Fe₄ScLa (space group F4̄3m) was studied in DFT-PBEsol, where its electronic DOS in a window of about ±0.2 eV centered on the Fermi energy equals 1.099 states/eV per atom, its spin polarization P close to the Fermi level equals -23.68 % and its max. atomic spin moment m_s equals 1.903 μB.

Within DFT-PBEsol, Ni₃Co₃FeMn (space group P4̄m2) ((001) in-plane biaxial strain of -2%) is found to have a cell volume per atom of 10.4 Å^3/atom.

GeSi₂N₄ (space group R3m) (at 16 GPa) was studied in TPSS, where its electron effective mass equals 0.36 m_0.

Within PET-MAD-S 1.6 (machine-learned potential), TlBiRbCsCl₆ (space group F4̄3m) is found to have a lowest ω_opt(Γ) (< 0 if imaginary) of -61.47 cm-1.

MnBiS3 (space group C2/m) was studied in DFT (LDA) (remark: doubtful: it includes the strain energy of another functional's geometry), where its formation energy equals -0.41 eV/atom.

YScIn2N4 (space group Pmm2) (-0.8% uniaxial strain along [100]) was studied in PET-OMat-S (machine-learned potential), where its energy relative to the unstrained structure equals 0.717 meV per atom and its stress along the uniaxial loading direction (positive for tension) equals -2.230 GPa.

AgV₂O₄ (space group I4₁/amd) (spin-restricted) was studied in DFT (LDA), where its calculated band gap equals 0.00 eV.

Within PET-OMAD-S+D3(BJ) (machine-learned potential), cadmoselite (CdSe) is found to have a cell volume per atom of 27.3 Å^3/atom. In the lab, CdSe (P63mc) shows a volume of 28.05 Å³/atom (diffraction).

Within DFT-PBEsol, ordered SrHf₀.₅Ti₀.₅O₃ (space group P4/mmm) is found to have a formation energy of -3.36 eV/atom.

Zr3WGe3Si5 (space group P2) (+2.25% shear strain between [010] and [100]) was studied in DFT-PBE, where its mean nearest-neighbour distance equals 2.647 Å, its shortest Zr–neighbor distance in the first coordination shell equals 2.681 Å and its maximum first-shell bond length around zirconium equals 3.435 Å.

MgLa (space group Pm-3m) (on the lattice of MgY) was studied in DFT-PBEsol (remark: without LO-TO splitting), where its ω_max(Γ) equals 237 cm-1.

A 2D form of As₂Te₃ was studied in DFT-PBEsol (remark: doubtful: it includes the strain energy of another functional's geometry), where its formation energy equals 0.05 eV/atom.

CrHf₂N₃ (space group P3̄m1) was studied in PET-OMat-S (machine-learned potential) (remark: not the ground state; without LO-TO splitting), where its ω_max(Γ) equals 539 cm-1.

Within GW (G0W0 from PBE), SnO₂ (space group P6₃mc) is found to have a calculated band gap of 2.85 eV. In the lab, SnO2 (P42/mnm) shows a band gap of 3.6 eV (n-type).

HfMoN2 (space group C2/m) was studied in SevenNet-l3i5 (machine-learned potential), where its cell volume per atom equals 11.2 Å^3/atom.

Within PBE+U, Li2CoO2F (space group P-3m1) is found to have a max. atomic spin moment m_s of 0.000 μB.

Ti2WAl5 (space group Pmm2) was studied in revTPSS (remark: doubtful: it includes the strain energy of another functional's geometry), where its formation energy equals -0.26 eV/atom.

Sn₃S₂Se (space group P3̄m1) was studied in MACE-MPA-0 (machine-learned potential), where its cell volume per atom equals 26.0 Å^3/atom.

Within DFT-PBEsol, NiPdPtCo (space group Pm) is found to have an electronic DOS in a window of about ±0.2 eV centered on the Fermi energy of 1.254 states/eV per atom, a spin polarization P close to the Fermi level of -63.48 % and a max. atomic spin moment m_s of 1.897 μB.

AlGaAs2 (space group Cm) was studied in DFT-PBEsol, where its cell volume per atom equals 23.0 Å^3/atom.

W2SSe3 (space group P-6m2) (-3% uniaxial strain along [11-20]) was studied in HSE06@PBE, where its calculated band gap equals 0.98 eV.

Within DFT-PBEsol, Cr₂Te₃ (space group R3̄) is found to have a max. atomic spin moment m_s of 2.690 μB. Measurements on Cr2Te3 (P-31c) find an ordered moment of 2.78 μB (for Cr, the largest of three Cr sites, by neutron scattering, on a single crystal).

Within DFT (LDA), IrPd₂PtSi₄ (space group Pm) is found to have a cell volume per atom of 14.2 Å^3/atom.

ordered Sn₀.₅Ge₀.₅O₂ (space group P3̄m1) was studied in hybrid DFT (HSE06), where its calculated band gap equals 2.99 eV.

W2V2Ge3Si5 (space group Pm) was studied in DFT (LDA) (remark: doubtful: it includes the strain energy of another functional's geometry), where its formation energy equals -0.33 eV/atom.

W2MoSi4Ge2 (space group C2) (-3.6% biaxial strain in the (001) plane, other dimensions held) was studied in PET-OMAD-S (machine-learned potential), where its energy relative to the unstrained structure equals 58.37 meV per atom and its average in-plane normal stress (+ tensile, − compressive) equals -20.93 GPa.

TiSiCSn (space group P3m1) was studied in DFT-PBEsol (remark: doubtful: it includes the strain energy of another functional's geometry), where its formation energy equals 0.57 eV/atom.

Within PET-OMAD-S (machine-learned potential), GeSi3C3Sn (space group P3m1) is found to have a formation energy of 0.28 eV/atom.

VTiO₄ (space group Pc) ((001) in-plane biaxial strain of +2.25%) was studied in DFT-PBE, where its electronic DOS in a window of about ±0.4 eV centered on the Fermi energy equals 0.325 states/eV per atom, its spin polarization P close to the Fermi level equals 89.42 %, its max. atomic spin moment m_s equals 0.976 μB, its energy relative to the unstrained structure equals 8.329 meV per atom and its average in-plane normal stress (+ tensile, − compressive) equals 5.718 GPa.

Al₃IrRu₄Ti₂ (space group P4mm) was studied in DFT-PBEsol, where its cell volume per atom equals 13.7 Å^3/atom.

Within DFT-PBE, CsK3Cl4 (space group Pm-3m) is found to have a calculated lowest direct bandgap of 4.596 eV.

SnTi₂Ba₃O₉ (space group Cmmm) (+1.12% shear, axes [010] and [100]) was studied in DFT (r2SCAN) (remark: doubtful), where its electron effective mass equals 1.57 m_0.